| formula | space group | system | theory | remark | result | experiment |
|---|---|---|---|---|---|---|
| Sc8Pt4Cu2ZnCd | No. 10 | biaxially strained by -2.4% in the (001) plane | HSE06 hybrid DFT | - | electronic density of states near the Fermi level (within about 0.4 eV) 0.452 states/eV per atom; energy difference ΔE with respect to the unstrained lattice 13.32 meV/atom; mean in-plane normal stress in the tension-positive convention -4.945 GPa | - |
| Ta3CoAu2Zn6 | No. 65 | - | DFT (PBEsol) | not the ground state | electronic density of states near the Fermi level (within about 0.4 eV) 0.560 states/eV per atom; degree of spin polarisation around EF -24.06 %; Voigt–Reuss–Hill shear modulus 58.71 GPa; isotropic Young's modulus in the Voigt–Reuss–Hill (VRH) scheme 156.8 GPa; maximum spin magnetic moment on a single atom 1.116 Bohr magnetons; ν (Hill average) 0.336 | - |
| La2CoGa10 | I4/mmm | - | SOGGA | - | electronic density of states near the Fermi level (within about 0.4 eV) 0.309 states/eV per atom | - |
| FeCoMn | Pnma | +2% uniaxial strain along [010] | HSE06 hybrid DFT | - | electronic density of states near the Fermi level (within about 0.4 eV) 0.642 states/eV per atom; energy difference ΔE with respect to the unstrained lattice 6.184 meV/atom; uniaxial stress (tension positive) 10.08 GPa | - |
| TiMo2SnS8 | No. 10 | at a pressure of 4 GPa | DFT-LDA | - | electronic density of states near the Fermi level (within about 0.4 eV) 0.370 states/eV per atom | - |
| WV3S2Se6 | No. 156 | - | r2SCAN+rVV10 | - | electronic density of states near the Fermi level (within about 0.4 eV) 0.252 states/eV per atom; degree of spin polarisation around EF -22.67 %; maximum spin magnetic moment on a single atom 1.096 Bohr magnetons | - |
| ZrTaCSn | No. 156 | - | r2SCAN meta-GGA | - | electronic density of states near the Fermi level (within about 0.4 eV) 0.437 states/eV per atom | - |
| Cu3Mo13 | No. 38 | +1.5% shear, axes [100] and [001] | HSE06 hybrid DFT | - | electronic density of states near the Fermi level (within about 0.4 eV) 0.584 states/eV per atom | - |
| cobalt(III) oxide | No. 206 | lattice parameters set to Mn2O3 values | AM05 | - | electronic density of states near the Fermi level (within about 0.4 eV) 1.060 states/eV per atom; degree of spin polarisation around EF -49.47 %; maximum spin magnetic moment on a single atom 1.680 Bohr magnetons | - |
| Np2Te5 | P42/nmc | - | HSE06 hybrid DFT | - | electronic density of states near the Fermi level (within about 0.4 eV) 0.534 states/eV per atom; degree of spin polarisation around EF 46.92 % | - |
| Ba3Bi2P4 | C2/c | on the lattice of Ba3In2P4 | DFT (PBEsol) | - | electronic density of states near the Fermi level (within about 0.4 eV) 0.361 states/eV per atom | - |
| FeAu | No. 166 | FM state | OFR2 | - | electronic density of states near the Fermi level (within about 0.4 eV) 0.888 states/eV per atom; degree of spin polarisation around EF -68.50 %; maximum spin magnetic moment on a single atom 2.919 Bohr magnetons | FeAu (P4/mmm): ordered moment = 2.5 μB (film, for Fe) |
| TiCu6Al5 | Cmmm | - | r2SCAN+rVV10+SOC | - | electronic density of states near the Fermi level (within about 0.4 eV) 0.407 states/eV per atom | - |
| Ta3AgAu | Fmm2 | I4mm order | r2SCAN+D3(BJ)-ATM | - | electronic density of states near the Fermi level (within about 0.4 eV) 0.554 states/eV per atom | - |
| SnHg2Cd3Se6 | No. 5 | lattice parameters set to SnHg2Zn3Se6 values | r2SCAN meta-GGA | - | electronic density of states near the Fermi level (within about 0.4 eV) 0.134 states/eV per atom | - |
| TiTa2WS8 | No. 10 | - | BEEF-vdW | - | electronic density of states near the Fermi level (within about 0.4 eV) 0.485 states/eV per atom | - |
| W2Te | No. 12 | - | DFT-LDA | - | electronic density of states near the Fermi level (within about 0.4 eV) 0.569 states/eV per atom | - |
| Sn5S7 | No. 164 | biaxially strained by +0.8% in the (0001) plane | rev-vdW-DF2 | - | electronic density of states near the Fermi level (within about 0.4 eV) 0.420 states/eV per atom; mean in-plane normal stress in the tension-positive convention 0.607 GPa | - |
| V2Mn3Au | P63/mmc | - | DFT (PBEsol) | - | electronic density of states near the Fermi level (within about 0.4 eV) 1.132 states/eV per atom; Voigt–Reuss–Hill shear modulus 94.47 GPa; isotropic Young's modulus in the Voigt–Reuss–Hill (VRH) scheme 251.3 GPa; second-order elastic constant C11 392.3 GPa; second-order elastic constant C12 182.0 GPa; second-order elastic constant C13 169.9 GPa | - |
| Cu4AlInS6 | No. 8 | -2% axial strain in the [001] direction | r2SCAN meta-GGA | - | electronic density of states near the Fermi level (within about 0.4 eV) 0.513 states/eV per atom; energy difference ΔE with respect to the unstrained lattice 1.833 meV/atom; uniaxial stress (tension positive) -1.530 GPa | - |
| Sn2As3O10 | No. 8 | lattice parameters set to Sn2P3O10 values | DFT (PBEsol) | - | electronic density of states near the Fermi level (within about 0.4 eV) 0.171 states/eV per atom | - |
| Pt12AlSi3 | No. 123 | - | HSE06 hybrid DFT | - | electronic density of states near the Fermi level (within about 0.4 eV) 0.295 states/eV per atom | - |
| spinel nickel cobalt sulfide | - | biaxially strained by -2% in the (001) plane | r2SCAN meta-GGA | - | electronic density of states near the Fermi level (within about 0.4 eV) 0.515 states/eV per atom; energy difference ΔE with respect to the unstrained lattice 9.216 meV/atom; mean in-plane normal stress in the tension-positive convention -5.058 GPa | - |
| Ba3Tl2O6 | No. 139 | lattice parameters set to Ba3In2O6 values | TASK | - | electronic density of states near the Fermi level (within about 0.4 eV) 0.045 states/eV per atom | - |
| SrLi2Y3S6 | No. 12 | - | r2SCAN meta-GGA | - | electronic density of states near the Fermi level (within about 0.4 eV) 0.235 states/eV per atom; Voigt–Reuss–Hill shear modulus 36.72 GPa; isotropic Young's modulus in the Voigt–Reuss–Hill (VRH) scheme 90.90 GPa; ν (Hill average) 0.238; polycrystalline longitudinal sound velocity 5.500 km/s; S-wave velocity of the polycrystalline material 3.226 km/s | - |
| Mn3CoPtNi7 | No. 25 | - | optB86b-vdW | - | electronic density of states near the Fermi level (within about 0.4 eV) 1.240 states/eV per atom; degree of spin polarisation around EF 3.96 %; maximum spin magnetic moment on a single atom 3.228 Bohr magnetons | - |
| Nb2MoWS6Se2 | No. 1 | biaxially strained by -3% in the (001) plane, cell otherwise fixed | rev-vdW-DF2 | - | electronic density of states near the Fermi level (within about 0.4 eV) 0.506 states/eV per atom; energy difference ΔE with respect to the unstrained lattice 17.49 meV/atom; mean in-plane normal stress in the tension-positive convention -5.074 GPa | - |
| VCoGe | No. 62 | biaxially strained by +2% in the (100) plane | r2SCAN meta-GGA | - | electronic density of states near the Fermi level (within about 0.4 eV) 0.880 states/eV per atom; mean in-plane normal stress in the tension-positive convention 6.728 GPa | - |
| UPdSb2 | No. 129 | - | HSE12s | - | electronic density of states near the Fermi level (within about 0.4 eV) 0.371 states/eV per atom; maximum spin magnetic moment on a single atom 1.993 Bohr magnetons | - |
| Sr3In2O4Te2 | No. 166 | at a pressure of 4.5 GPa | HSE12 | - | electronic density of states near the Fermi level (within about 0.4 eV) 0.221 states/eV per atom | - |
| Nb8AlCo3Mo4 | No. 221 | - | DFT (PBEsol) | - | electronic density of states near the Fermi level (within about 0.4 eV) 0.809 states/eV per atom; degree of spin polarisation around EF 9.27 %; maximum spin magnetic moment on a single atom 0.745 Bohr magnetons | - |
| AgBi2F8 | No. 12 | - | DFT (PBEsol) | - | electronic density of states near the Fermi level (within about 0.4 eV) 0.345 states/eV per atom | - |